* PbAt2, 2D slab: HSE12 theoretical direct band gap 3.342 eV
* InBiTeSe (R3m, #160), periodic 1/1 multilayer: r2SCAN+D3(BJ) heat of formation -0.36 eV atom⁻¹
* HfNbSe2Te2 (P3m1): r2SCAN+rVV10 heat of formation -0.96 eV atom⁻¹
* Pt2CuAl3 (Cmmm, #65): DFT-r2SCAN atomic volume 13.9 Å^3/atom
* Zr2Sc2Co3Ga (P4mm), 2 + 2 superlattice: DFT-r2SCAN net magnetization 0.27 μB/atom
* ordered Mg0.5Cd0.5Te (P-6m2, #187), periodic 4/4 multilayer: PET-OMat-S (machine-learned potential) atomic volume 28.0 Å^3/atom
* NbS2H, sheet, two layers, turned 180°, S over Nb: PBEsol+DMFT largest long-lived d-shell local moment in the paramagnetic state 0.069 Bohr magnetons, largest instantaneous d-shell moment m_inst 1.644 Bohr magnetons
* SrAuSi (P-6m2, #187): DFT-HSE06 DOS near EF (about ±0.4 eV) 0.415 states/eV per atom
* body-centered cubic gold: DFT (LDA) DOS near EF (about ±0.4 eV) 0.267 states/eV per atom
* InAu2Sb (Amm2, #38): DFT-r2SCAN cell parameter a 4.038 angstrom, lattice parameter b 4.009 angstrom, lattice constant c 10.83 angstrom, density 11.94 g cm⁻³, average nearest-neighbor distance 2.807 angstrom, avg. distance from Sb to its 5 NNs 2.867 angstrom
* NbMo2Al (P4/mmm, #123): mBEEF (remark: doubtful: it includes the strain energy of another functional's geometry) heat of formation -0.09 eV atom⁻¹
* zinc-blende scandium(III) nitride: TPSS atomic volume 14.7 Å^3/atom [measured: ScN (Fm-3m): volume = 10.94 Å³/atom (diffraction)]